DFT results

wurtzite lithium bromide in P63mc, No. 186, uniaxial ε_[1-100] = -4.5%, ε_⊥ = 0; DFT (PBEsol); static dielectric constant κ: 4.6 [lab value: unstrained LiBr (Fm-3m): static permittivity = 13.25]
lithium hydroxide in P4/nmm, No. 129, [110] axis strained uniaxially by -2.4%; PBEsol+D3(BJ)-ATM; static dielectric constant κ: 8.6
zinc-blende GaP in F-43m, on the lattice of AlP; DFT-LDA; static dielectric constant κ: 12.8 [lab value: unstrained GaP (zincblende, F-43m): static permittivity = 11.1 (298 K)]
hexagonal LiO in P63/mmc, +0.8% uniaxial strain along [11-20]; DFT (PBE); static dielectric constant κ: 10.3
zincblende aluminum nitride, (001) biaxial strain, ε = -1.6%; DFT (PBEsol); static dielectric constant κ: 8.4 [lab value: AlN (F-43m): static permittivity = 8.07 (film, from the ellipsometric dielectric function)]
MgSn5O6 in Cm; PBE+D3(BJ) (remark: doubtful); static dielectric constant κ: 17.8
zincblende zinc sulphide in F-43m, No. 216, uniaxial ε_[111] = +1.5%, ε_⊥ = 0; DFT (PBEsol); static dielectric constant κ: 9.2 [lab value: unstrained ZnS (F-43m): static permittivity = 8.9 (300 K, oscillator fit to infrared reflectivity)]
ordered Sn0.75Si0.25O2 in Cmmm, No. 65; DFT (PBE) (remark: doubtful); static dielectric constant κ: 14.1
SnHfO4 in I41md; DFT (PBE); static dielectric constant κ: 19.3
titania in Fd-3m, No. 227, (001) biaxial strain, ε = +1.2%; DFT (PBEsol); static dielectric constant κ: 7.2 [lab value: unstrained TiO2 (rutile, P42/mnm): static permittivity = 100 (298 K)]
LaYGa2O6 in P-3m1; DFT (PBE); static dielectric constant κ: 23.7
Mg2SSe in P-4m2; DFT (PBE); static dielectric constant κ: 7.0